Calculations on Zr₂MoRh (space group No. 225) with PET-OMAD-S (machine-learned potential) yield an energy of formation of -0.41 eV/atom.
Calculations on MgGeP₂ (space group No. 122) (+2% biaxial strain in the (100) plane) with HISS+SOC yield a calculated smallest direct gap of 2.474 eV, an energy relative to the unstrained cell of 6.038 meV/atom and a mean in-plane stress, positive in tension of 2.184 GPa. In experiments on unstrained MgGeP2 (sphalerite, F-43m), the band gap is 2.0 eV.
With DD-r2SCANH, we obtain for Cd₄Zn₂Se₂Te₃S (space group No. 1) (+1% biaxial strain in the (100) plane) a calculated band gap of 1.82 eV.
Calculations on Sc₆N₃S₂O (space group No. 12) with PBEsol yield a volume of 13.0 Å³/atom.
Calculations on YRuIr (space group No. 74) (-3% biaxial strain in the (001) plane) with r2SCAN yield a lattice constant a of 5.006 Å, a lattice constant b of 5.241 Å, a lattice constant c of 7.955 Å, a density of 12.16 g/cm³, a mean distance to the nearest neighbour of 2.705 Å and a shortest distance from Ir to its first shell of neighbours of 2.620 Å.
Calculations on KH₂I (space group No. 59) with PBEsol0 yield a calculated smallest direct gap of 6.034 eV.
Calculations on Fe3Ag3O4 (space group R-3m) with r2SCAN (remark: not the ground state) yield a volume of 15.7 Å³/atom.
With HSE06+D3(BJ), we obtain for IrTeCl (space group P3m1) (remark: doubtful) a hole mass (harmonic mean over directions) of 0.761 m_e.
With vdW-DF-C09, we obtain for CaCu₄In (space group No. 216) (remark: without LO-TO splitting) a top optical phonon of 259 cm-1.
Calculations on In₅P₄Sb (space group No. 82) with r2SCAN yield a lattice constant a of 9.530 Å, a lattice constant c of 6.036 Å, a density of 4.967 g/cm³ and a mean distance to the nearest neighbour of 2.585 Å.
Calculations on Sr₂ZnO₃ (space group No. 71) with r2SCAN yield a volume of 14.9 Å³/atom.
Calculations on ScBi₃S₆ (space group No. 148) with r2SCAN+SOC (remark: doubtful: it includes the strain energy of another functional's geometry) yield an energy of formation of -0.75 eV/atom.
Calculations on Sr₂ZnO₂Br₂ (space group No. 12) (-1% biaxial strain in the (100) plane) with PBEsol yield a volume of 21.0 Å³/atom.
With MACE-MPA-0 (machine-learned potential), we obtain for CdZn₂STe₂ (space group No. 119) (-3% uniaxial strain along [001]) a volume of 28.4 Å³/atom.
With rev-vdW-DF2, we obtain for CdZn₅SSe₅ (space group No. 8) an energy of formation of -0.69 eV/atom.
Calculations on CaYLiS₃ (space group No. 12) with r2SCAN+rVV10 yield a calculated smallest direct gap of 2.068 eV.
With TM, we obtain for CaNbB₄ (space group No. 191) a calculated band gap of 0.00 eV.
With r2SCAN+SOC, we obtain for RuGe2 (space group C2/m) (at 15 GPa) (remark: doubtful: the average over energy may be far from the value at the Fermi level itself, and can even change the other way) a density of states within about 0.2 eV of the Fermi level of 0.155 states/eV per atom.
With MACE-MPA-0 (machine-learned potential), we obtain for Ru₃As₂ (space group No. 164) a lowest optical phonon at the zone centre (negative if imaginary) of 118.2 cm⁻¹.
With PET-MAD-S 1.6 (machine-learned potential), we obtain for Nb (space group Im-3m) (+1.5% uniaxial strain along [001]) a volume of 18.3 Å³/atom. In experiments on unstrained Nb (Im-3m), the volume is 18.56 Å³/atom (diffraction).
Calculations on Zn₅SeTe₄ (space group No. 82) with r2SCAN+rVV10 yield a hole mass (harmonic mean over directions) of 0.238 m_e.
With r2SCAN, we obtain for Ta₂VN₃ (space group No. 194) a phonon-limited resistivity at 300 K of 63.3 μΩ cm.
Calculations on Lu₃C₂ (space group No. 164) with PET-MAD-S 1.6 (machine-learned potential) (remark: without LO-TO splitting) yield a top optical phonon of 496 cm-1.
Calculations on C49 HfGe₂ (+1% uniaxial strain along [001]) with mTASK yield a density of states within about 0.2 eV of the Fermi level of 0.234 states/eV per atom.
Calculations on beta1-Cu₃Al (space group No. 225) with PBEsol+D3(BJ) yield a volume of 11.5 Å³/atom.
Calculations on BaY₂O₄ (space group No. 63) (on the lattice of BaLa2O4) with r2SCAN (remark: without LO-TO splitting) yield a top optical phonon of 477 cm-1.
With r2SCAN+rVV10, we obtain for Co₃PtN (space group No. 221) (-1% biaxial strain in the (001) plane) a net moment of 1.11 μB/atom.
Calculations on Mg₂AgGaSe₄ (space group No. 121) with PBEsol yield a lowest optical phonon at the zone centre (negative if imaginary) of 42.37 cm⁻¹, a mean electronic relative permittivity of 6.529, a long-wavelength refractive index (mean over directions) of 2.555 and a birefringence (extraordinary less ordinary index) of -0.071.
With PET-MAD-S 1.6 (machine-learned potential), we obtain for Cd2CuInS4 (space group I-42m) a shear modulus (Hill average) of 19.64 GPa, a Young's modulus (Hill average) of 53.48 GPa, an elastic constant C11 of 75.91 GPa, an elastic constant C12 of 55.81 GPa, an elastic constant C13 of 58.48 GPa and an elastic constant C33 of 83.29 GPa.
Calculations on CaCuGe (space group No. 187) (on the lattice of SrCuGe) with r2SCAN yield a mean distance to the nearest neighbour of 2.720 Å and a mean distance from the Ca site to its 12 nearest neighbours of 3.350 Å.
Calculations on thortveitite-type Sc₂Si₂O₇ with r2SCAN+D3(BJ)-ATM yield a static permittivity of 9.7.
Calculations on Hf₂Ti₃VIn₂C₂ (space group No. 69) with vdW-DF2 yield a calculated band gap of 0.00 eV.